First-principles data

We ran HSE06 on RbTaF<sub>3</sub> (Pm-3m, No. 221) (-2.25% isotropic strain within the (001) plane) and found that its average volume per atom is 16.1 Å3/atom. We ran PET-OMAD-S (machine-learned potential) on LaSc<sub>2</sub>Al<sub>3</sub>N<sub>6</sub> (P3m1, No. 156) and found that its average volume per atom is 10.6 Å3/atom. When In<sub>4</sub>CN<sub>2</sub>O (I-42m, No. 121) is calculated with MACE-MPA-0 (machine-learned potential), the average volume per atom is 16.4 Å3/atom. We ran PET-MAD-S 1.6 (machine-learned potential) on ordered Mg<sub>0.5</sub>Zn<sub>0.5</sub>O (P4/mmm, No. 123) (under uniaxial strain of +1.5% in the [110] direction) and found that its average volume per atom is 9.6 Å3/atom. We ran optPBE-vdW on magnesite (magnesium carbonate) (R-3c, No. 167) (pressure: 15 GPa) and found that its average volume per atom is 8.6 Å3/atom. Experiment gives MgCO3 (R-3c) at ambient pressure a volume of 9.32 Å³/atom (diffraction). When ordered Hg<sub>0.4</sub>Zn<sub>0.6</sub>S<sub>0.4</sub>Te<sub>0.6</sub> (R3m, No. 160) is calculated with HSE06, the average volume per atom is 27.7 Å3/atom. We ran SG4 on Ti<sub>5</sub>Te (Cmmm, No. 65) and found that its average volume per atom is 17.1 Å3/atom. When SiO2 (C2) (-0.75% uniaxial strain along [100]) is calculated with non-SCC DFTB (tight binding), the average volume per atom is 16.2 Å3/atom. Experiment gives unstrained SiO2 (P3121) a volume of 12.62 Å³/atom (diffraction). We ran PBEsol on BaRh<sub>2</sub>Ga<sub>3</sub> (P6/mmm, No. 191) and found that its average volume per atom is 18.9 Å3/atom. When Ti (titanium) (Pm-3n, No. 223) is calculated with r2SCAN, the average volume per atom is 17.8 Å3/atom. As measured, Ti (P63/mmc) has a volume of 17.64 Å³/atom (diffraction). We ran r2SCAN on BaSrB2O5 (P1) and found that its average volume per atom is 14.7 Å3/atom. We ran r2SCAN on Ta<sub>2</sub>Co (I4/mcm, No. 140) and found that its average volume per atom is 15.3 Å3/atom. Measurements on Ta2Co (I4/mcm) find a volume of 15.49 Å³/atom (diffraction). We ran SevenNet-0+D3(BJ) (machine-learned potential) on HfTiSe4 (P21) and found that its average volume per atom is 21.0 Å3/atom. When Ti<sub>2</sub>Rh (I4/mmm, No. 139) is calculated with HISS, the average volume per atom is 14.9 Å3/atom. We ran r2SCAN+D3(BJ)+SOC on AlMo<sub>7</sub> (P4/mmm, No. 123) and found that its average volume per atom is 15.3 Å3/atom. We ran PBEsol on SrSiAs2 (I-42d) and found that its average volume per atom is 24.8 Å3/atom. We ran revTPSS on Zr<sub>2</sub>C (dizirconium carbide) (P-3m1, No. 164) and found that its average volume per atom is 17.1 Å3/atom. We ran LDA on SrTa<sub>2</sub>O<sub>6</sub> (strontium metatantalate) (C2/m, No. 12) and found that its average volume per atom is 14.2 Å3/atom. When SrTa2O6 (Pnma) is measured, the volume is 13.12 Å³/atom (diffraction). We ran PBEsol+D3 on InBN<sub>2</sub> (P-4m2, No. 115) (+1.5% isotropic strain within the (110) plane) and found that its average volume per atom is 9.9 Å3/atom. When ordered Ba<sub>0.25</sub>Sr<sub>0.75</sub>O (Pm-3m, No. 221) is calculated with r2SCAN, the average volume per atom is 18.3 Å3/atom. We ran N12 on MgSiO<sub>3</sub> (magnesium metasilicate) (R3c, No. 161) and found that its average volume per atom is 8.2 Å3/atom. When MgSiO3 (Pbca) is measured, the volume is 10.42 Å³/atom (diffraction). We ran vdW-DF3-opt1 on CsScTe<sub>2</sub> (R3m, No. 160) and found that its average volume per atom is 34.7 Å3/atom. When Co<sub>3</sub>InC (Pm-3m, No. 221) is calculated with MACE-MPA-0 (machine-learned potential), the average volume per atom is 11.2 Å3/atom. When Cd<sub>3</sub>Zn<sub>3</sub>S<sub>2</sub>Se<sub>4</sub> (P3m1, No. 156) (under uniaxial strain of +0.8% in the [1-100] direction) is calculated with r2SCAN, the average volume per atom is 24.7 Å3/atom.